Calculated properties

Task: estimate the r2SCAN+rVV10 result for La2Y2O (space group P4/mmm).
Answer: surface energy of the lowest termination of the easiest face 1.05 J/m² and work function of the lowest termination of the easiest face 2.96 eV

Q: What does hybrid DFT (HSE06) give for Nb₈Mo₇SbO₃₂ (space group Fmm2)?
A: The calculated band gap is 1.38 eV.

Q: What does DFT (r2SCAN) give for a (211) slab of Pd₃Al (space group Pm3̄m)?
A: The surface energy is 1.59 J/m2.

Q: What does DFT (r2SCAN) give for a (202̄1) slab of CaAl2Si2-type BaMg₂As₂?
A: The surface energy is 0.64 J/m2.

Task: estimate the RPA, on RPBE's structures result for a (101) slab of CaRhH₂ (space group P4/mmm).
Answer: adsorption energy of CO in the RPA -1.16 eV

Task: estimate the DFT (r2SCAN) result for ZrReSi (space group Pnma).
Answer: formation energy -0.69 eV/atom

Q: What does DFT (r2SCAN) give for B20-type manganese monogermanide?
A: The net magnetic moment is 0.00 μB/atom.
In experiments on it, the saturation moment per atom is 0.95 μB (B20, in a saturating field, 5 K, approximate; field-induced technical saturation above about 13 T, helimagnet, magnetization curves).

Q: What does DFT (r2SCAN) give for thenardite-type cadmium orthosilicate?
A: The formation energy is -2.07 eV/atom.

Task: estimate the DFT (r2SCAN) result for La₂Ti₃O₉ (space group Pmmm).
Answer: volume 12.5 Å³/atom

Task: estimate the r2SCAN+rVV10 result for ScMoO2 (space group P2/c).
Answer: density 5.45 g/cm³, energy above competing phases 437 meV/atom, cohesive energy 6.39 eV/atom and states at Fermi level 0.28 per eV per atom

Task: estimate the r2SCAN+rVV10 result for In₂Cr₃O₈ (space group C2/m).
Answer: density 5.95 g/cm³, energy above competing phases 24 meV/atom and cohesive energy 5.21 eV/atom

Q: What does DFT (r2SCAN) give for Ni₄Ga₃Si (space group R3)?
A: The density is 8.22 g/cm³, the energy above competing phases is 36 meV/atom, the cohesive energy is 4.40 eV/atom and the states at Fermi level is 0.24 per eV per atom.

Q: What does DFT (r2SCAN) give for two-layer pseudowollastonite (calcium metasilicate)?
A: The bulk modulus is 89 GPa.
As measured, it has a bulk modulus of 76 GPa (single crystal, single-crystal XRD in diamond anvil cell to 13.6 GPa).

Task: estimate the hybrid DFT (HSE06) result for Ba₂OI₂ (space group Ibam).
Answer: formation energy -2.37 eV/atom

Task: estimate the DFT (r2SCAN) result for a (111) slab of Zr₂NiAs (space group P2₁/m) (ISPIN = 1).
Answer: work function 3.80 eV

Task: estimate the DFT (r2SCAN) result for U8Al23 (space group P4/mmm) (no spin).
Answer: volume 19.3 Å³/atom

Q: What does DFT (r2SCAN) give for Tm3Al5O12 (space group Ia-3d)?
A: The volume is 10.5 Å³/atom.

Q: What does r2SCAN+rVV10 give for Mg₂HgCdSe₄ (space group Pmn2₁)?
A: The net magnetic moment is 0.00 μB/atom.

Q: What does r2SCAN+rVV10 give for η-carbide-type Zr₃Zn₃O?
A: The largest atomic moment is 0.04 μB, the magnetisation is 0.03 T and the size of the spin polarisation at Fermi level is 8 %.

Q: What does HSE06 (on a learned potential's structures, which DFT didn't relax again where its forces were small, with any size correction from that potential's own relaxations, and in HSE06's lattice) give for CaFeO(AsO₄) (space group P2₁2₁2₁)?
A: The migration barrier for interstitial Cu along the easiest path, by HSE06 is 1.215 eV.

Q: What does r2SCAN+rVV10 give for a (001) slab of AgCd₂AlS₄ (space group I4̄2m)?
A: The surface energy is 0.70 J/m2.

Q: What does DFT (r2SCAN) give for cobalt tantalate (CoTa₂O₆) (space group P4₂/mnm)?
A: The net magnetic moment is 0.00 μB/atom.

Task: estimate the DFT (r2SCAN) result for the (010) surface of La11LuGa20O48 (space group F222).
Answer: surface energy 1.36 J/m2

Task: estimate the DFT (r2SCAN) result for a (101̄0) slab of Y₃GeN₂ (space group P6₃/mmc) (remark: on (10−10), with the saddle 0.14 eV below the gas).
Answer: barrier to splitting gaseous H2 in r2SCAN 0 eV